Compound; Space group; Functional; Volume [Å³ per atom]; lab value
Y5ScRh3Pd3; Imm2; r²SCAN; 20.1; -
BaAgSn; P4/nmm; r2SCAN+SOC; 31.7; -
rhombohedral Ba2O8SrV2; R-3m; HSE; 15.5; -
tetragonal Br4Cs2I2Tc; I4/mmm; GGA-PBEsol; 34.2; -
monoclinic Ba5S6Sn; C2/m; PET-MAD-S 1.6 (machine-learned potential); 31.7; -
orthorhombic NbPTa2; Cmcm; PET-OMAD-S (machine-learned potential); 16.1; -
AuCu4Ag2In2; C2/m; GAM; 17.0; -
tetragonal LaPPd2Sb; P4/nmm; GGA-PBEsol; 19.9; -
orthorhombic LuPd2Sc; Immm; r²SCAN; 18.9; -
tetragonal AlAu; P4/nmm; WC; 16.7; -
tetragonal ordered Mg0.5Cd0.25Zn0.25O; I-42m; GGA-PBEsol; 12.8; -
BaHfSe3; Cmcm; MACE-MPA-0 (machine-learned potential); 30.1; -
cubic O2Pa; Fm-3m; r²SCAN; 13.4; volume = 13.90 Å³/atom (diffraction)
orthorhombic AgAuCu12Ga2; Imm2; GGA-PBEsol; 12.4; -
Ga4TeSeS2; Pm; rVV10; 25.8; -
monoclinic O5Sc6; C2/m; HSE; 12.0; -
Cs2SnCl3Br; I4mm; GGA-PBEsol; 37.7; -
rhombohedral BCaGaO6Sn; R3; SevenNet-0 (machine-learned potential); 12.5; -
tetragonal Ba4Zn; I4/m; HSE; 52.5; -
ScHf3N4; Pm-3m; N12; 11.1; -
orthorhombic AgO6Pd2Pt; Cmmm; r²SCAN; 11.5; -
orthorhombic AgAs2LiRa; F222; SCAN+rVV10; 23.2; -
tetragonal HfMoO4; I4_1/amd; HSE; 10.3; -
Sc2SbAsO8; P-1; vdW-DF3-opt2; 11.4; -
monoclinic Mg2Te3Zn; Cc; GGA-PBEsol; 31.5; -
monoclinic Au6Pd2Ta; C2/m; r²SCAN; 16.9; -
monoclinic La2MgO6Pt; P2_1/c; GGA-PBEsol; 12.3; -
monoclinic ordered Hf0.5Ti1.5Pd2InSb; C2; MACE-MPA-0+D3(BJ) (machine-learned potential); 19.6; -
monoclinic Ag3Au5Li3; Cm; r²SCAN; 16.5; -
monoclinic CaNb3O8; Cm; MACE-MPA-0 (machine-learned potential); 15.0; -
monoclinic MnS2Se4Ti2; C2/m; r2SCAN+rVV10; 21.0; -
Ag2VPO6; C2/m; GGA-PBEsol; 12.2; volume = 12.33 Å³/atom (diffraction)